Calculated properties

Task: estimate the r2SCAN+SOC result for As₅B₂GaIn₂ [Cm, monoclinic] (remark: doubtful: it includes the strain energy of another functional's geometry).
Answer: enthalpy of formation -0.05 eV atom⁻¹

Task: estimate the rMGGAC result for Cu2AlGaTe4 [I-4] (remark: doubtful: the run may have ended in a false, metastable or unconverged electronic or spin state).
Answer: theoretical Eg^dir 1.588 eV
When Cu2AlGaTe4 (alloy, I-42d) is measured, the band gap is 1.42 eV (nanostructure).

Q: What does rVV10 give for TiSn2Te6 [P-31m] (remark: doubtful: it relaxed to a cell whose proportions differ from the given one's by over 8%)?
A: The enthalpy of formation is -0.25 eV atom⁻¹.

Q: What does vdW-DF-C09 give for Ta₅VSe₄ (tantalum vanadium selenide) [Cmmm, orthorhombic] (remark: doubtful: it includes the strain energy of another functional's geometry)?
A: The enthalpy of formation is -0.48 eV atom⁻¹.

Task: estimate the GGA-PBEsol result for Ca₂AuZn₂ intermetallic [Immm, orthorhombic] (remark: without LO-TO splitting).
Answer: highest-frequency Γ mode without LO–TO splitting 213 1/cm

Task: estimate the GGA-PBEsol result for half-Heusler HfPdSn [F-43m] (-2.4% biaxial strain in the (111) plane).
Answer: energy relative to the unstrained structure 20.51 meV atom⁻¹ and average in-plane stress (σxx + σyy)/2 (tensile > 0) -6.651 GPa

Task: estimate the GGA-PBEsol result for TiNbW₂N₄ (titanium niobium tungsten nitride) [Pmm2, orthorhombic].
Answer: Debye temperature ΘD from the average sound velocity 664.4 K

Task: estimate the MACE-MPA-0 (machine-learned potential) result for LiAl2NbO6 [R3].
Answer: incompressibility 139 GPa

Q: What does GGA-PBEsol give for tetragonal silver thiogallate (uniaxially strained by +1.5% along [001], zero transverse strain) (remark: doubtful)?
A: The static dielectric constant κ is 10.5.
Experimentally, unstrained AgGaS2 (chalcopyrite, I-42d) has a static permittivity of 8.37.

Task: estimate the r2SCAN meta-GGA result for MoNiGa intermetallic [Imma, orthorhombic].
Answer: enthalpy of formation -0.25 eV atom⁻¹

Task: estimate the HSE06 hybrid DFT result for CoPd₃Si₈ (cobalt palladium silicide) [Pm3̄m, cubic].
Answer: DOS within ~0.4 eV of EF 0.170 states/eV per atom

Task: estimate the r2SCAN meta-GGA result for BaPt₃Ag₂ intermetallic [P6/mmm, hexagonal] (same cell size and shape as BaPt₃Cu₂) (remark: without LO-TO splitting).
Answer: highest-frequency Γ mode without LO–TO splitting 301 1/cm